Ga6N3P2As (P3m1), (0001) plane strained biaxially by -1.2% by r2SCAN -> volume 15.7 Å³ per atom
Zn2EuPAs (P3m1) by MACE-MPA-0 (machine-learned potential) -> volume 20.9 Å³ per atom
Ni3PtFe4 (Cmmm), -1% axial strain in the [010] direction by EAM (force field) -> volume 11.4 Å³ per atom
Na2SO (P31m) by MACE-MPA-0 (machine-learned potential) -> volume 17.9 Å³ per atom
GaInO3 (R3c), -0.8% axial strain in the [11-20] direction by PBEsol -> volume 11.0 Å³ per atom [experiment: unstrained GaInO3 (P63/mmc): volume 11.42 Å³/atom (diffraction)]
rock-salt hafnium(III) nitride (Fm-3m) by PBEsol -> volume 11.3 Å³ per atom [experiment: volume 11.53 Å³/atom (diffraction)]
wurtzite zinc monosulfide by LAK -> volume 20.4 Å³ per atom [experiment: volume 19.81 Å³/atom (diffraction)]
ordered W0.75Mo0.25Se2 (Pmm2) by rev-vdW-DF2 -> volume 21.0 Å³ per atom
TaAlLa2O7 (Cmmm) by SevenNet-0+D3(BJ) (machine-learned potential) -> volume 14.1 Å³ per atom
Al3ScO6 (R-3) by PBEsol -> volume 9.8 Å³ per atom
VCo2Al (Fm-3m) by r2SCAN -> volume 11.7 Å³ per atom
AlCu2Ni (P2/m), (010) plane strained biaxially by +1.2% by LDA -> volume 11.4 Å³ per atom
Bi2O2Se (bismuth oxyselenide) (I4/mmm), +0.75% axial strain in the [001] direction by PET-OMat-S (machine-learned potential) -> volume 19.2 Å³ per atom [experiment: unstrained Bi2O2Se (I4/mmm): volume 18.49 Å³/atom (diffraction)]
ZrGe (Fm-3m) by PBEsol -> volume 20.0 Å³ per atom
CoRuMoNb (Pmmm), (100) plane strained biaxially by +1% by LDA -> volume 13.9 Å³ per atom
AgLaO3 (Pm-3m) by revPBE -> volume 14.2 Å³ per atom
Co2NCl (P3m1) by PBE (remark: doubtful) -> volume 13.1 Å³ per atom
Au8SbAs3 (Amm2) by PBE -> volume 20.1 Å³ per atom
NiCo3Si8 (I4/mmm), (001) plane strained biaxially by +2.25% by PBEsol -> volume 12.9 Å³ per atom
ordered In0.5Al0.5N (P3m1), -1% axial strain in the [0001] direction by PET-OMat-S (machine-learned potential) -> volume 13.2 Å³ per atom
InTlNa2 (F-43m) by AM05 -> volume 25.4 Å³ per atom
AuNa2P (Cmcm), -0.5% axial strain in the [001] direction by PBE -> volume 22.1 Å³ per atom
IrBiS (Pmn21) by LDA -> volume 19.9 Å³ per atom
Au3PS3 (R3c) by PET-OMat-S (machine-learned potential) -> volume 22.3 Å³ per atom
Ti2AgCu (P4mm) by PBEsol -> volume 15.1 Å³ per atom
ordered Sn0.5Ge0.5Te (Cm) by LDA -> volume 27.6 Å³ per atom
R8 Si (R-3), +1% biaxial strain in the (0001) plane by PBEsol -> volume 18.3 Å³ per atom [experiment: unstrained Si (Fd-3m): volume 20.02 Å³/atom (diffraction)]
Cd2HfSnO6 (C2/m) by r2SCAN -> volume 12.4 Å³ per atom
InV2Nb (Ama2), (001) plane strained biaxially by -0.75% by PBE -> volume 16.6 Å³ per atom
fcc nickel by PBE -> volume 10.9 Å³ per atom [experiment: volume 10.94 Å³/atom (293 K, diffraction)]
VSnS4 (P-3m1) by PBE+D3(BJ) -> volume 19.0 Å³ per atom
ZnCdMgO3 (Cm), pressurized to 4 GPa by MACE-MPA-0 (machine-learned potential) -> volume 13.2 Å³ per atom